Computed values

According to r2SCAN, Sr2PdZn4Ga3 in #115 (remark: metallic, and in good metals electrons carry most of the heat) has a B/G of 2.34, a v_l of 4.02 km/s, a transverse speed of sound of 2.10 km/s, an average acoustic velocity of 2.34 km/s, a Θ_D of 257 K and a theoretical minimum κ_L of 0.62 W m-1 K-1.

According to r2SCAN, ordered SrSn0.5Ge0.5 in #11 (remark: metallic, and in good metals electrons carry most of the heat) has a B/G of 1.46, a v_l of 3.95 km/s, a transverse speed of sound of 2.36 km/s, an average acoustic velocity of 2.61 km/s, a Θ_D of 245 K and a theoretical minimum κ_L of 0.48 W m-1 K-1.

According to r2SCAN, Ca2MgPd3 in #166 (remark: metallic, and in good metals electrons carry most of the heat) has a B/G of 2.56, a v_l of 4.45 km/s, a transverse speed of sound of 2.26 km/s, an average acoustic velocity of 2.53 km/s, a Θ_D of 279 K and a theoretical minimum κ_L of 0.68 W m-1 K-1.

At the r2SCAN level, Fe2AuAl3 in #123 (remark: metallic, and in good metals electrons carry most of the heat) shows a B/G of 1.78, a v_l of 5.25 km/s, a transverse speed of sound of 2.98 km/s, an average acoustic velocity of 3.31 km/s, a Θ_D of 416 K and a theoretical minimum κ_L of 1.1 W m-1 K-1.

According to r2SCAN, skutterudite EuFe4Sb12 (remark: metallic, and in good metals electrons carry most of the heat) has a B/G of 1.30, a v_l of 4.36 km/s, a transverse speed of sound of 2.69 km/s, an average acoustic velocity of 2.96 km/s, a Θ_D of 311 K and a theoretical minimum κ_L of 0.67 W m-1 K-1. Experimentally, it has a mean speed of sound of 2.79 km/s (filled skutterudite, powder, 57Fe nuclear inelastic scattering).

At the r2SCAN level, Ba4RhIr2O10 in #36 shows a B/G of 2.23, a v_l of 4.64 km/s, a transverse speed of sound of 2.46 km/s, an average acoustic velocity of 2.75 km/s, a Θ_D of 333 K and a theoretical minimum κ_L of 0.88 W m-1 K-1.

According to r2SCAN, TiNb3Sn2B2 in #156 (remark: metallic, and in good metals electrons carry most of the heat) has a B/G of 1.73, a v_l of 6.00 km/s, a transverse speed of sound of 3.43 km/s, an average acoustic velocity of 3.81 km/s, a Θ_D of 448 K and a theoretical minimum κ_L of 1.1 W m-1 K-1.

At the r2SCAN level, ordered PdIn0.2Al0.8 in #123 (remark: metallic, and in good metals electrons carry most of the heat) shows a B/G of 2.95, a v_l of 5.23 km/s, a transverse speed of sound of 2.53 km/s, an average acoustic velocity of 2.84 km/s, a Θ_D of 344 K and a theoretical minimum κ_L of 0.95 W m-1 K-1.

According to r2SCAN, Mg3Ti2VN6 in P-1 has a B/G of 1.20, a v_l of 9.55 km/s, a transverse speed of sound of 6.00 km/s, an average acoustic velocity of 6.61 km/s, a Θ_D of 923 K and a theoretical minimum κ_L of 2.6 W m-1 K-1.

According to r²SCAN+rVV10, RbGdS2 in #166 has a B/G of 1.63, a v_l of 4.31 km/s, a transverse speed of sound of 2.51 km/s, an average acoustic velocity of 2.78 km/s, a Θ_D of 274 K and a theoretical minimum κ_L of 0.57 W m-1 K-1.

At the r2SCAN level, Zr5TiRh6 in #12 (remark: metallic, and in good metals electrons carry most of the heat) shows a B/G of 2.99, a v_l of 5.38 km/s, a transverse speed of sound of 2.59 km/s, an average acoustic velocity of 2.91 km/s, a Θ_D of 333 K and a theoretical minimum κ_L of 0.87 W m-1 K-1.

According to r²SCAN+rVV10, C10H5F3N4S in #2 has a B/G of 2.06, a v_l of 3.63 km/s, a transverse speed of sound of 1.97 km/s, an average acoustic velocity of 2.19 km/s, a Θ_D of 297 K and a theoretical minimum κ_L of 0.87 W m-1 K-1.